Calculated properties

PBEsol predicts that CoSi₂ (No. 164) (under an applied pressure of 4 GPa) has a V/N of 11.7 Å^3/atom. In experiments on CoSi2 (Fm-3m) at ambient pressure, the volume is 12.87 Å³/atom (diffraction).
r2SCAN gives Ag₈SnSe₆ (No. 31) (+1.5% equibiaxial strain in (001)) a V/N of 23.4 Å^3/atom. Experimentally, unstrained Ag8SnSe6 (Pmn21) has a volume of 22.80 Å³/atom (diffraction).